Simulation summary

At the PBEsol level, InMn4Nb [F-43m] shows a density of states N(E) averaged over approximately E_F ± 0.4 eV of 1.157 states/eV per atom, a spin polarisation of the electronic states near the Fermi level of 34.26 % and a highest spin moment of any atom of 0.833 μB.
At the HSE06 level, Ta4Ba3O12 [Im-3m] shows a density of states N(E) averaged over approximately E_F ± 0.4 eV of 0.141 states/eV per atom.
At the HSE06 level, a Ga dopant on a Pb site (site 2 of 2) in Pb2IrLiO6 [R3] (1 in 8) shows a density of states N(E) averaged over approximately E_F ± 0.4 eV of 0.325 states/eV per atom.
According to PBEsol, a (010) thin film of IrY2Ge (about 8 Å thick (on the ordered crystal's own axes), with Co for the outermost Ir) has an avg. NN distance r_NN of 2.602 Å, a geometric thickness (center to center of the outermost atoms) of 6.312 Å and a separation between a replacement atom and the closest atom in the rest of the thin film of 2.311 Å.
According to vdW-DF-C09, a Li dopant on a Cu site in CuLaCaTe3 [Cmcm] (1 in 6) (remark: doubtful: it includes the strain energy of another functional's geometry) has a substitution energy E_sub of -1.55 eV.
According to PBEsol, a Bi dopant on a Ta site in wolframite-type scandium tantalate (1 in 4) has a substitution energy E_sub of 7.59 eV.
At the HSE12s level, the (110) surface of Sc3Au2Cu [P4/mmm] (9.4 Å film) (remark: doubtful: it includes the strain energy of another functional's geometry) shows a surface energy σ of 1.29 J/m^2.
According to PET-MAD-S 1.6 (machine-learned potential), the Ba4GeBr4(110) surface [C2/m] (13.5 Å film) has a surface energy σ of 0.48 J/m^2.
At the HSE06 level, the MoZrO4(100) surface [Cmmm] (6.7 Å film) (remark: doubtful: it includes the strain energy of another functional's geometry) shows a surface energy σ of 0.82 J/m^2.
At the PBEsol level, an As dopant on a P site in NiHf2P [P-1] (1 in 8) shows a density of states N(E) averaged over approximately E_F ± 0.4 eV of 0.648 states/eV per atom.
According to HSE06, the ordered Nb2CSi0.5Ge0.5(11-20) surface [P-6m2] (6.4 Å film) (remark: doubtful: it includes the strain energy of another functional's geometry) has a surface energy σ of 2.57 J/m^2.
According to r2SCAN, a Bi dopant on a S site (site 2 of 3) in CuLa3GeS7 [P63] (1 in 14) has a lattice parameter a of 10.48 Å, a c-axis length of 6.033 Å, a mean distance between the dopant and the closest atom of 2.582 Å and a relative variation of the volume per atom of 3.757 %.
According to HSE06, a neutral K-on-Zr antisite in K2PbZrSe4 [P2/m] (32-atom cell, from the pure elements) (remark: doubtful: it includes the strain energy of another functional's geometry) has a formation energy E_f of 4.15 eV.
According to PBEsol, PtZr2Ge2 [C2/m] has a density of states N(E) averaged over approximately E_F ± 0.2 eV of 0.477 states/eV per atom.
According to HSE06, AuSn3Ta12 [Fm-3] has a density of states N(E) averaged over approximately E_F ± 0.4 eV of 0.808 states/eV per atom and a formation energy referenced to the Pm-3n phases of Ta3Sn and Ta3Au of 19.65 meV per atom.
According to HSE06, the Ga6AuRu5(001) surface [Immm] (19.1 Å film) has a theoretical energy band gap of 0.00 eV.
At the rVV10 level, the NbTiSi4(001) surface [C2/m] (14.3 Å film) (remark: doubtful: it includes the strain energy of another functional's geometry) shows a surface energy σ of 1.56 J/m^2.
At the PBEsol level, the (010) surface of In2Ga2STe5 [Cm] (6.2 Å film) (remark: doubtful: the cells may differ in a second way, such as a distortion that only some of them made, so their differences needn't come from the stated change) shows a VBM depth below vacuum of 5.09 eV.
According to PBEsol, AlW2Ti2C3 [P-6m2] has an enthalpy of formation of -0.42 eV per atom.
According to r2SCAN, the Zn2AgAu2Ca(10-10) surface [P-3m1] (7.7 Å film) has an E_vac − E_F of 4.41 eV.
At the r2SCAN level, a neutral As interstitial in Hg2AsCl2 [C2/m] (40-atom cell) shows a maximum atomic displacement in the host lattice of 1.646 Å.
At the HSE06 level, Pt6Al8Si [R-3] shows a V/N of 15.8 A^3/atom.
According to PET-OMat-S (machine-learned potential), RuAgCsBr5Cl [P1] has a bulk modulus K of 10 GPa.
According to PET-OMat-S (machine-learned potential), the AlFe2(001) surface [I41/amd] (11.2 Å film) has a surface energy σ of 1.64 J/m^2.
At the r2SCAN level, a neutral Pt-on-Cu antisite (site 1 of 3) in Cu5Pt6As [Immm] (36-atom cell, from the pure elements) shows a formation energy E_f of 0.27 eV.
According to r2SCAN, the In2AgNi2(11-20) surface [P-3m1] (8.6 Å film) has an avg. NN distance r_NN of 2.569 Å, a slab thickness between the outermost nuclei of 6.862 Å and a shortest interatomic distance d_min of 2.512 Å.
At the LDA level, a 2D sheet of SnGe5S4Se8 (remark: doubtful: the gap is so narrow that the bands may be crossed or inverted) shows a theoretical energy band gap of 0.07 eV.
At the MS1 level, the SnSe3(100) surface [P21/m] (11.2 Å film) shows a surface energy σ of 0.12 J/m^2.
At the PBEsol level, the AgCo2Ir(11-20) surface [R-3m] (4.0 Å film) shows a density of states N(E) averaged over approximately E_F ± 0.2 eV of 1.065 states/eV per atom, a spin polarisation of the electronic states near the Fermi level of -37.54 % and a highest spin moment of any atom of 1.911 μB.
At the r2SCAN level, the neutral Ga vacancy in GaTi3 [Pm-3n] (32-atom cell) shows a density of states N(E) averaged over approximately E_F ± 0.4 eV of 1.267 states/eV per atom.
According to PBEsol, Co [Fm-3m] has a V/N of 10.4 A^3/atom. In experiments on it, the volume is 11.13 Å³/atom (291 K, diffraction).
At the HSE06 level, ordered Cs2SeTe0.5S1.5 [P1] shows a V/N of 39.5 A^3/atom.